Simulation summary

Task: estimate the optB88-vdW result for MoReS2Se2 [P3m1].
Answer: volume per atom 19.4 A^3/atom

Q: What does PBE give for CCa2Si3 [R32] (+1.2% uniaxial deformation along [1-100])?
A: The volume per atom is 18.0 A^3/atom.

Task: estimate the PBE+D3+U result for orthorhombic ZnGeN2 [Pna21] (+1.5% biaxial strain in the (001) plane).
Answer: volume per atom 11.4 A^3/atom
When unstrained ZnGeN2 (Pna21) is measured, the volume is 11.40 Å³/atom (diffraction).

Task: estimate the PBE result for MoSi8TaW2 [P2/m].
Answer: volume per atom 13.9 A^3/atom

Q: What does LAK give for O2Si [P6_322]?
A: The volume per atom is 15.5 A^3/atom.
Experimentally, O2Si (P3221) has a volume of 12.58 Å³/atom (298 K, diffraction).

Q: What does PET-OMAD-S+D3(BJ) (machine-learned potential) give for LaO12Pb3Ta3 [R3m]?
A: The volume per atom is 13.0 A^3/atom.

Task: estimate the PBEsol result for rock-salt NZr (+1.5% uniaxial deformation along [001]).
Answer: volume per atom 11.9 A^3/atom
Experimentally, unstrained NZr (Fm-3m) has a volume of 11.99 Å³/atom (diffraction).

Task: estimate the MACE-MPA-0+D3(BJ) (machine-learned potential) result for wurtzite AgI.
Answer: volume per atom 34.5 A^3/atom
Experimentally, it has a volume of 34.03 Å³/atom (diffraction).

Q: What does PBEsol give for HfTiN2 [C2/m] (+4.5% biaxial strain in the (100) plane)?
A: The volume per atom is 11.0 A^3/atom.

Q: What does rev-vdW-DF2 give for B5GaN3P3 [P3m1]?
A: The volume per atom is 9.9 A^3/atom.

Task: estimate the PBE result for MoW [Cmmm] (+1% biaxial strain parallel to (100)).
Answer: volume per atom 16.3 A^3/atom

Task: estimate the PBEsol result for As2GeS2Te2 [I-4m2].
Answer: volume per atom 22.6 A^3/atom

Q: What does PBEsol give for HfO4Si [P2]?
A: The volume per atom is 16.5 A^3/atom.
Experiment gives HfO4Si (I41/amd) a volume of 10.73 Å³/atom (diffraction).

Task: estimate the revPBE result for Hf5N8Si [F-43m].
Answer: volume per atom 12.7 A^3/atom

Q: What does PET-MAD-S 1.6 (machine-learned potential) give for SiTi [Fm-3m]?
A: The volume per atom is 16.2 A^3/atom.

Task: estimate the GFN1-xTB (tight binding) result for Co3RuSi8 [Cmmm] (at 2.5 gigapascals).
Answer: volume per atom 14.2 A^3/atom

Q: What does PBEsol give for AgNaO [P4/nmm]?
A: The volume per atom is 14.6 A^3/atom.
Experimentally, AgNaO (I-4m2) has a volume of 17.37 Å³/atom (diffraction).

Task: estimate the PBE result for L12 Nb3Si.
Answer: volume per atom 17.0 A^3/atom
In the lab, it shows a volume of 18.79 Å³/atom (diffraction).

Task: estimate the r²SCAN+SOC result for δ-NNb.
Answer: volume per atom 10.7 A^3/atom
As measured, it has a volume of 10.52 Å³/atom (diffraction).

Q: What does r2SCAN give for β-Fe2O5P [I4_1/amd] (+1.6% uniaxial deformation along [001])?
A: The volume per atom is 11.2 A^3/atom.
In the lab, unstrained Fe2O5P (I41/amd) shows a volume of 11.13 Å³/atom (17 K, diffraction).

Task: estimate the PBEsol result for Fe4N [Pm-3m] (-0.5% uniaxial strain along [001]) (remark: doubtful).
Answer: volume per atom 10.1 A^3/atom
Measurements on unstrained Fe4N (P-43m) find a volume of 10.89 Å³/atom (diffraction).

Task: estimate the MACE-MPA-0+D3(BJ) (machine-learned potential) result for trigonal Te [P3_121] (remark: doubtful: it relaxed to a cell whose proportions differ from the given one's by over 8%).
Answer: volume per atom 30.8 A^3/atom
Measurements on it find a volume of 34.00 Å³/atom (diffraction).

Q: What does PBE give for HfS6SnZr [P3m1] (at 8 gigapascals)?
A: The volume per atom is 19.8 A^3/atom.

Task: estimate the PBEsol result for MgCdNF [P3m1] (-1.5% biaxial strain in the (0001) plane).
Answer: volume per atom 15.1 A^3/atom

Task: estimate the PBEsol result for Mg3Zn [P6_3/mmc].
Answer: volume per atom 19.5 A^3/atom

Q: What does PBE give for CdPbSSe [R3m]?
A: The volume per atom is 32.3 A^3/atom.

Q: What does PET-OMat-S (machine-learned potential) give for CaCoO2 [P4/mmm] (-1% uniaxial strain along [100])?
A: The volume per atom is 12.3 A^3/atom.

Q: What does SevenNet-0 (machine-learned potential) give for Nb2O5 [I4/mmm]?
A: The volume per atom is 19.7 A^3/atom.
Experiment gives Nb2O5 (C2/c) a volume of 11.91 Å³/atom (diffraction).

Q: What does SevenNet-0 (machine-learned potential) give for O4TiV [I-4m2] (initial structure: F222)?
A: The volume per atom is 11.6 A^3/atom.

Q: What does PBEsol give for FeMnNi6 [P4/mmm] (-2.25% biaxial strain parallel to (110))?
A: The volume per atom is 10.4 A^3/atom.

Task: estimate the PBEsol result for Fe5Co2Ni3 [P2/m].
Answer: volume per atom 10.8 A^3/atom

Task: estimate the GFN1-xTB (tight binding) result for B2NP [P-3m1] (at 1 gigapascals).
Answer: volume per atom 10.0 A^3/atom